DFT results

GFN1-xTB (tight binding) gives ordered W₀.₅Mo₀.₅Se₂ (P-6m2, #187) (biaxially strained by -1% in the (0001) plane) (remark: doubtful: it relaxed to a cell whose proportions differ from the given one's by over 8%) a cell volume per atom of 19.0 Å³/atom. DFT-PBE gives Ti₃W₉Al₄ (C2, #5) (biaxially strained by +1.6% in the (001) plane) a cell volume per atom of 16.1 Å³/atom. SevenNet-0 (machine-learned potential) predicts that Cu (Fm-3m, #225) has a cell volume per atom of 11.8 Å³/atom. When it is measured, the volume is 11.79 Å³/atom (293 K, diffraction). MACE-MPA-0 (machine-learned potential) predicts that BaCdPF (P4/nmm) (+3% biaxial strain in the (001) plane) has a cell volume per atom of 24.1 Å³/atom. r2SCAN+rVV10 predicts that Zn₆WO₈ (Fm-3m, #225) (at a pressure of 4 GPa) has a cell volume per atom of 10.4 Å³/atom. MACE-MPA-0 (machine-learned potential) gives Mg3Y2Sb4 (P-43m) a cell volume per atom of 35.9 Å³/atom. SCAN gives rock-salt NdS (+2.4% uniaxial strain parallel to [001]) a cell volume per atom of 24.3 Å³/atom. Experimentally, unstrained NdS (Fm-3m) has a volume of 23.03 Å³/atom (diffraction). DFT (r2SCAN) predicts that ordered W₀.₅Mo₀.₅N (Pmm2, #25) (-1% uniaxial strain parallel to [100]) has a cell volume per atom of 10.1 Å³/atom. PET-MAD-S 1.6+D3(BJ) (machine-learned potential) gives NbN (I4₁md, #109) a cell volume per atom of 10.8 Å³/atom. In the lab, NbN (Fm-3m) shows a volume of 10.47 Å³/atom (diffraction). DFT-PBEsol predicts that In3GaPSb3 (Pmm2) has a cell volume per atom of 30.6 Å³/atom. DFT (r2SCAN) gives Ba2ScTaO6 (Pmm2) a cell volume per atom of 14.1 Å³/atom. DFT-PBE gives NiCoIn (P6₃/mmc, #194) (at a pressure of 8 GPa) a cell volume per atom of 13.4 Å³/atom. PBE+D3(BJ) predicts that AlB3As4 (Imm2) has a cell volume per atom of 19.1 Å³/atom. DFT-PBEsol predicts that hexagonal diamond Si (P6₃/mmc, #194) (biaxially strained by -2.25% in the (0001) plane) has a cell volume per atom of 19.3 Å³/atom. As measured, unstrained Si (Fd-3m) has a volume of 20.02 Å³/atom (diffraction). PET-OMat-S (machine-learned potential) gives LaYS₃ (P3m1, #156) a cell volume per atom of 25.2 Å³/atom. DFT-PBEsol predicts that ZnTe (F-43m, #216) has a cell volume per atom of 27.7 Å³/atom. In the lab, ZnTe (F-43m) shows a volume of 28.08 Å³/atom (diffraction). DFT-PBEsol gives Ag₂S (Cmcm, #63) (biaxially strained by -0.5% in the (001) plane) a cell volume per atom of 19.3 Å³/atom. When unstrained Ag2S (P21/c) is measured, the volume is 18.95 Å³/atom (diffraction). DFT-PBEsol gives KI (Fm-3m) a cell volume per atom of 43.1 Å³/atom. As measured, KI (Fm-3m) has a volume of 43.78 Å³/atom (diffraction). rigid-ion Morse (force field) predicts that rock-salt MnO (remark: not the ground state) has a cell volume per atom of 10.9 Å³/atom. In the lab, it shows a volume of 10.98 Å³/atom (diffraction). DFT (r2SCAN) gives ScPb2SbO6 (P4/mmm) (P4/mmm order with 33% unlike pairs) a cell volume per atom of 13.3 Å³/atom. DFT-PBEsol gives RuCo₂NiSi₈ (Cmmm, #65) a cell volume per atom of 13.2 Å³/atom. SevenNet-l3i5 (machine-learned potential) gives WMoN (R3m, #160) a cell volume per atom of 12.2 Å³/atom. DFT (LDA) predicts that γ-Nb₄N₃ (biaxially strained by -0.8% in the (001) plane) has a cell volume per atom of 11.2 Å³/atom. DFT-PBEsol gives W₄VN₅ (I4/m, #87) a cell volume per atom of 9.9 Å³/atom. PET-OMat-S (machine-learned potential) gives orthorhombic Ni₂Ge a cell volume per atom of 11.9 Å³/atom. SevenNet-0 (machine-learned potential) predicts that B2NP (R3m) has a cell volume per atom of 8.7 Å³/atom. DFT-PBEsol gives ordered PbS₀.₅Se₀.₅ (P3m1, #156) a cell volume per atom of 33.2 Å³/atom. PBE+D3(BJ) predicts that In3GaTe2Se2 (P3m1) (+3% biaxial strain in the (0001) plane) has a cell volume per atom of 32.0 Å³/atom. WC predicts that KYHf₂Te₆ (Amm2, #38) has a cell volume per atom of 35.2 Å³/atom. DFT-PBE gives LiCuO (Cmcm, #63) a cell volume per atom of 13.2 Å³/atom. As measured, LiCuO (I4/mmm) has a volume of 11.50 Å³/atom (diffraction). PBE+D3(BJ) predicts that Bi2O2Se (I4/mmm) (+1.5% uniaxial strain along [001]) has a cell volume per atom of 19.0 Å³/atom. As measured, unstrained Bi2O2Se (I4/mmm) has a volume of 18.49 Å³/atom (diffraction). PET-MAD-S 1.6 (machine-learned potential) gives ordered Sn₀.₃Ge₀.₄Si₀.₃ (Cm, #8) (biaxially strained by +2% in the (11-20) plane) a cell volume per atom of 26.2 Å³/atom.